First-principles data

We ran DFT-PBE on titanium orthosilicate (F-43m, no. 216) and found that its VRH Poisson's ratio is 0.392, its speed of sound (longitudinal, polycrystalline) is 8.871 km s⁻¹, its isotropic aggregate VS is 3.736 km s⁻¹ and its Debye characteristic temperature from elastic data is 456.3 K.

We ran DFT (LDA) on potassium iodide (Pm-3m, no. 221) and found that its VRH Poisson's ratio is 0.285. Experimentally, KI (rock salt, Fm-3m) has a Poisson's ratio of 0.283 (single crystal, 300 K, Hill average of single-crystal constants, ultrasonic pulse).

When simple cubic antimony is calculated with DFT-PBEsol, the VRH Poisson's ratio is 0.323, the speed of sound (longitudinal, polycrystalline) is 3.734 km s⁻¹, the isotropic aggregate VS is 1.908 km s⁻¹ and the Debye characteristic temperature from elastic data is 208.2 K. When Sb (R-3m) is measured, the longitudinal speed of sound is 3.4 km/s and the Debye temperature is 220 K (compiled low-temperature limit). When Sb (α-As type, R-3m) is measured, the Poisson's ratio is 0.25 and the transverse speed of sound is 1800 m/s.

When distrontium silicide (Fm-3m, no. 225) (cell parameters taken from Ca2Si) is calculated with BLYP+D3(BJ), the VRH Poisson's ratio is 0.400, the speed of sound (longitudinal, polycrystalline) is 4.592 km s⁻¹, the isotropic aggregate VS is 1.875 km s⁻¹ and the Debye characteristic temperature from elastic data is 206.1 K.

We ran DFT (LDA) on O6 Pb1 Sr1 Ti2 (Fm-3m, no. 225) and found that its VRH Poisson's ratio is 0.264, its speed of sound (longitudinal, polycrystalline) is 7.162 km s⁻¹, its isotropic aggregate VS is 4.059 km s⁻¹ and its Debye characteristic temperature from elastic data is 592.8 K.

When Cr3 N1 Pd1 (Pm-3m, no. 221) is calculated with DFT-PBEsol (remark: doubtful), the VRH Poisson's ratio is 0.271, the speed of sound (longitudinal, polycrystalline) is 7.621 km s⁻¹, the isotropic aggregate VS is 4.270 km s⁻¹ and the Debye characteristic temperature from elastic data is 639.0 K.

When Ca3AsF3 (Pm-3m) is calculated with DFT-PBEsol, the VRH Poisson's ratio is 0.220, the speed of sound (longitudinal, polycrystalline) is 5.717 km s⁻¹, the isotropic aggregate VS is 3.427 km s⁻¹ and the Debye characteristic temperature from elastic data is 405.5 K.

When rock-salt cerium monosulfide is calculated with MS2, the VRH Poisson's ratio is 0.272, the speed of sound (longitudinal, polycrystalline) is 5.064 km s⁻¹, the isotropic aggregate VS is 2.835 km s⁻¹ and the Debye characteristic temperature from elastic data is 332.9 K.

When zinc-blende GaAs (F-43m) is calculated with DFT-PBE, the VRH Poisson's ratio is 0.228, the hardness (Vickers, empirical estimate) is 6.019 GPa, the speed of sound (longitudinal, polycrystalline) is 4.750 km s⁻¹, the isotropic aggregate VS is 2.818 km s⁻¹ and the Debye characteristic temperature from elastic data is 322.4 K. In experiments on it, the Poisson's ratio is 0.24, the Knoop hardness is 750 kgf/mm² (cubic, 298 K), the longitudinal speed of sound is 5.24 km/s, the transverse speed of sound is 3.35 km/s (300 K) and the Debye temperature is 360 K (300 K).

When scandium mononitride (Fm-3m, no. 225) (cell parameters taken from NbN) is calculated with AM05, the VRH Poisson's ratio is 0.210, the speed of sound (longitudinal, polycrystalline) is 10.60 km s⁻¹, the isotropic aggregate VS is 6.423 km s⁻¹ and the Debye characteristic temperature from elastic data is 963.8 K. Measurements on unstrained ScN (Fm-3m) find a Debye temperature of 721 K.

We ran r²SCAN+D4 on zinc-blende gallium(III) phosphide (F-43m, no. 216) and found that its VRH Poisson's ratio is 0.239, its hardness (Vickers, empirical estimate) is 8.871 GPa, its speed of sound (longitudinal, polycrystalline) is 6.397 km s⁻¹, its isotropic aggregate VS is 3.747 km s⁻¹ and its Debye characteristic temperature from elastic data is 455.8 K. As measured, it has a Poisson's ratio of 0.31 (single crystal), a Knoop hardness of 8.24 GPa, a longitudinal speed of sound of 6.3 km/s, a transverse speed of sound of 3.75 km/s and a Debye temperature of 456 K (zincblende).

When cubic gallium(III) nitride is calculated with DFT-PBE, the VRH Poisson's ratio is 0.248, the hardness (Vickers, empirical estimate) is 15.59 GPa, the speed of sound (longitudinal, polycrystalline) is 7.225 km s⁻¹, the isotropic aggregate VS is 4.181 km s⁻¹ and the Debye characteristic temperature from elastic data is 607.4 K. As measured, GaN (F-43m) has a Knoop hardness of 1830 kgf/mm² (zincblende). As measured, GaN (P63mc) has a Poisson's ratio of 0.18 (single crystal, 298 K), a transverse speed of sound of 4.44 km/s (from the single-crystal elastic constants) and a Debye temperature of 592 K (calorimetric, T→0 limit from published cryogenic heat capacities). As measured, GaN (wurtzite, P63mc) has a longitudinal speed of sound of 8 km/s.

When Al1 W3 (Pm-3n, no. 223) is calculated with DFT-r2SCAN, the VRH Poisson's ratio is 0.258, the speed of sound (longitudinal, polycrystalline) is 5.509 km s⁻¹, the isotropic aggregate VS is 3.149 km s⁻¹ and the Debye characteristic temperature from elastic data is 419.0 K.

When rock-salt hafnium monocarbide is calculated with DFT-PBE, the VRH Poisson's ratio is 0.194, the speed of sound (longitudinal, polycrystalline) is 6.215 km s⁻¹, the isotropic aggregate VS is 3.829 km s⁻¹ and the Debye characteristic temperature from elastic data is 541.3 K. As measured, it has a Poisson's ratio of 0.17 (298 K, approximate value) and a Debye temperature of 549 K (NaCl type, calorimetric).

We ran DFT-PBEsol on Hg3 Na1 (Pm-3m, no. 221) (cell parameters taken from NaPb3) and found that its VRH Poisson's ratio is 0.291, its speed of sound (longitudinal, polycrystalline) is 1.110 km s⁻¹, its isotropic aggregate VS is 0.603 km s⁻¹ and its Debye characteristic temperature from elastic data is 65.52 K.

We ran DFT-PBE on Li3 Sb1 Te4 (P-43m, no. 215) and found that its VRH Poisson's ratio is 0.255, its speed of sound (longitudinal, polycrystalline) is 1.735 km s⁻¹, its isotropic aggregate VS is 0.995 km s⁻¹ and its Debye characteristic temperature from elastic data is 96.36 K.

When C1 N3 Zr4 (Pm-3m, no. 221) (P = 7.5 GPa) is calculated with DFT-PBEsol, the VRH Poisson's ratio is 0.237, the speed of sound (longitudinal, polycrystalline) is 8.551 km s⁻¹, the isotropic aggregate VS is 5.018 km s⁻¹ and the Debye characteristic temperature from elastic data is 729.5 K.

We ran WC on antiperovskite Sc3SnC and found that its VRH Poisson's ratio is 0.184, its speed of sound (longitudinal, polycrystalline) is 6.781 km s⁻¹, its isotropic aggregate VS is 4.218 km s⁻¹ and its Debye characteristic temperature from elastic data is 527.7 K.

We ran DFT-PBE on lanthanum hexaboride (Pm-3m, no. 221) (cell parameters taken from YB6) and found that its VRH Poisson's ratio is 0.217, its speed of sound (longitudinal, polycrystalline) is 8.924 km s⁻¹, its isotropic aggregate VS is 5.366 km s⁻¹ and its Debye characteristic temperature from elastic data is 824.9 K. Experiment gives unstrained LaB6 (Pm-3m) a Poisson's ratio of 0.2 and a Debye temperature of 468 K (from resistivity below 300 K, all phonon modes considered).

We ran DFT-r2SCAN on Al4 Mg1 O8 Pb1 (F-43m, no. 216) and found that its VRH Poisson's ratio is 0.383, its speed of sound (longitudinal, polycrystalline) is 6.888 km s⁻¹, its isotropic aggregate VS is 3.002 km s⁻¹ and its Debye characteristic temperature from elastic data is 458.2 K.

When BaTaO3 (Pm-3m) is calculated with DFT-PBEsol, the VRH Poisson's ratio is 0.281, the speed of sound (longitudinal, polycrystalline) is 6.076 km s⁻¹, the isotropic aggregate VS is 3.352 km s⁻¹ and the Debye characteristic temperature from elastic data is 465.8 K.

We ran DFT-PBEsol on Mo3 Pt1 (Pm-3m, no. 221) and found that its VRH Poisson's ratio is 0.301, its speed of sound (longitudinal, polycrystalline) is 5.935 km s⁻¹, its isotropic aggregate VS is 3.166 km s⁻¹ and its Debye characteristic temperature from elastic data is 425.8 K.

We ran DFT-PBEsol on zinc-blende BeS (F-43m) and found that its VRH Poisson's ratio is 0.222, its speed of sound (longitudinal, polycrystalline) is 8.770 km s⁻¹, its isotropic aggregate VS is 5.241 km s⁻¹ and its Debye characteristic temperature from elastic data is 713.5 K.

When vacancy-ordered double perovskite cesium hexachlorotungstate(IV) is calculated with DFT-r2SCAN, the VRH Poisson's ratio is 0.288, the speed of sound (longitudinal, polycrystalline) is 2.303 km s⁻¹, the isotropic aggregate VS is 1.256 km s⁻¹ and the Debye characteristic temperature from elastic data is 133.9 K.